Computed values

Formula  Space group  Case  Method  Remark  Result  experiment
TiAu$_{3}$  R-3m  -  DFT-r2SCAN  -  lattice parameter along the a axis 5.834 Å; lattice parameter c 7.135 Å; D$_{calc}$ 15.13 g/cc; average nearest-neighbor distance ⟨d$_{NN}$⟩ 2.914 Å; average distance from Ti to its 12 nearest neighbors 2.915 Å  -
Ba2Zn  Amm2  -  DFT-PBEsol  -  atomic volume 44 Å³/atom  -
BaIr$_{2}$BP  I4mm  -  DFT-PBEsol  -  softest optical mode frequency at q = 0 (negative if unstable) 81.73 cm⁻¹; phonon-limited in-plane resistivity ρ$_{ab}$ at 300 K 32.13 micro-ohm cm; 300 K lattice-scattering resistivity along c 24.92 micro-ohm cm; λ 0.218; electron mean free path at 300 K 10.87 nm  -
SrCu$_{2}$P$_{4}$  I4/mmm  -  PET-MAD-S 1.6 (machine-learned potential)  -  formation enthalpy -0.5 eV atom⁻¹  -
WC-type hafnium monosulfide  -  ε$_{biax}$ = +2.4% in the (11-20) plane  DFT-r2SCAN  -  atomic volume 18 Å³/atom  -
MgCd$_{3}$B$_{8}$  P6/mmm  -  DFT-HSE06  -  formation enthalpy 0.4 eV atom⁻¹  -
TaCo2Al  Fm-3m  -0.75% biaxial strain in the (001) plane  DFT-r2SCAN  -  D(E) averaged from about 0.2 eV below to about 0.2 eV above E$_{F}$ 0.206 states/eV per atom; Fermi-surface average of v$_{F}$ 4.920 10⁵ m/s; electron spin polarization in an energy window around E$_{F}$ 100 %; max. atomic spin moment m$_{s}$ 1.162 μB; strain energy 1.552 meV per atom; average in-plane stress (tensile positive) -2.591 GPa  unstrained TaCo2Al (Fm-3m): ordered moment 0.75 μB (for Co)
MgSbO$_{3}$  R-3  -  HISS+SOC  -  calculated direct band gap 3.819 eV  -
CaVB$_{4}$  P6/mmm  -  DFT-PBEsol  -  C$_{33}$ 369.6 GPa; C$_{44}$ 166.6 GPa; unscreened plasma energy averaged over polarisation directions 4.095 eV; intraband plasma frequency ω$_{p}$ (E ∥ ab) 4.562 eV; intraband plasma energy for polarisation parallel to the c axis 2.944 eV; (ρλ)_avg over directions 11.99 10⁻¹⁶ Ω m²  -
LaNiO$_{3}$  Imma  -  MS-PBEl  doubtful: it includes the strain energy of another functional's geometry  formation enthalpy -2.2 eV atom⁻¹  -
BaYCuSe$_{3}$  Cmcm  -3% biaxial (001) strain at constant perpendicular cell length  DFT-PBEsol  -  calculated direct band gap 1.040 eV  -
CaZnHgF$_{6}$  Imm2  -  PBEsol+D3(BJ)  doubtful: it includes the strain energy of another functional's geometry  formation enthalpy -2.5 eV atom⁻¹  -
Zr$_{2}$AuAg  Pmmm  -  PET-OMat-S (machine-learned potential)  doubtful: it relaxed to a cell whose proportions differ from the given one's by over 8%  atomic volume 20 Å³/atom  -
RbCdSbBr5Cl  P1  -  DFT-r2SCAN  -  D$_{calc}$ 3.745 g/cc; average nearest-neighbor distance ⟨d$_{NN}$⟩ 2.794 Å; lattice parameter along the a axis 7.118 Å; lattice constant b 7.134 Å; lattice parameter c 7.509 Å; average distance from Cl to its 2 nearest neighbors 2.663 Å  -
TaW$_{2}$ReP$_{4}$  C2  -  DFT-r2SCAN  -  D(E) averaged from about 0.2 eV below to about 0.2 eV above E$_{F}$ 0.393 states/eV per atom  -
BaHfP$_{2}$O$_{8}$  C2/m  -  DD-PBE0+SOC  -  calculated direct band gap 8.754 eV  -
Na2PbHgCl6  R3  -  DFT-PBEsol  -  average high-frequency dielectric constant 3.888; polarization-averaged long-wavelength refractive index 1.972  -
YCuPdIn  F-43m  in the YPtPdIn lattice  DFT (LDA)  -  D(E) averaged from about 0.2 eV below to about 0.2 eV above E$_{F}$ 0.582 states/eV per atom; Fermi-surface average of v$_{F}$ 5.533 10⁵ m/s  -
Hf$_{4}$SnPbAs$_{6}$  I-42m  ε$_{biax}$ = +0.8% in the (100) plane  DFT-PBEsol  without LO-TO splitting  top zone-centre optical mode 240 cm⁻¹  -
NiAs-type titanium monoarsenide  P6$_{3}$/mmc  at a pressure of 6 GPa  DFT-HSE06  -  calculated band gap 0.0 eV  -
ZnZr$_{3}$O  Pm-3m  -  BEEF-vdW  -  atomic volume 18 Å³/atom  -
ScAu2Sn  I4/mmm  -  r2SCAN+SOC  -  D(E) averaged from about 0.2 eV below to about 0.2 eV above E$_{F}$ 0.354 states/eV per atom; Fermi-surface average of v$_{F}$ 8.888 10⁵ m/s  -
Y$_{3}$Ru$_{2}$In  P4/mmm  ε$_{biax}$ = +1% in the (110) plane  BEEF-vdW  -  atomic volume 23 Å³/atom  -
Ti$_{2}$GeSi$_{3}$  P4/mmm  -  DFT-HSE06  -  calculated band gap 0.0 eV  -
Ru$_{2}$PtAl$_{3}$  Cmmm  at a pressure of 3 GPa  DFT-HSE06  without LO-TO splitting  top zone-centre optical mode 363 cm⁻¹  -
Be2Ge2P3Sb  C2  -  DFT-PBEsol  doubtful  static dielectric constant 14  -
15R-carborundum  -  ε$_{biax}$ = +1.6% in the (11-20) plane  vdW-DF-C09  -  atomic volume 11 Å³/atom  unstrained SiC (P3m1): volume 10.34 Å³/atom (diffraction)
BaVN3  Cmcm  -  DFT-HSE06  doubtful  calculated band gap 0.4 eV  -
Pd$_{2}$CuAl$_{3}$  P-3m1  -  PET-OMat-S (machine-learned potential)  -  G$_{VRH}$ 37.56 GPa; aggregate Young's modulus Y (VRH) 103.3 GPa; C$_{11}$ 218.5 GPa; C$_{12}$ 107.8 GPa; C$_{13}$ 87.53 GPa; C$_{33}$ 243.7 GPa  -
SrAu$_{2}$SiSSe$_{3}$  P1  -  DFT-r2SCAN  -  atomic volume 26 Å³/atom  -
Zn6S3Te2Se  C2  -  revTPSS  doubtful: it includes the strain energy of another functional's geometry  formation enthalpy -0.5 eV atom⁻¹  -
ZrCuAl  P-6m2  -  SevenNet-0 (machine-learned potential)  doubtful  G$_{VRH}$ 36.35 GPa; aggregate Young's modulus Y (VRH) 98.64 GPa; C$_{11}$ 179.9 GPa; C$_{12}$ 101.3 GPa; C$_{13}$ 96.70 GPa; C$_{33}$ 118.3 GPa  -